Simulation summary

According to BLYP, NiAs-type CrTe (biaxially strained by -2% in the (0001) plane) has a mean atomic volume of 24.8 Å^3/atom. As measured, unstrained CrTe (P63/mmc) has a volume of 21.31 Å³/atom (diffraction).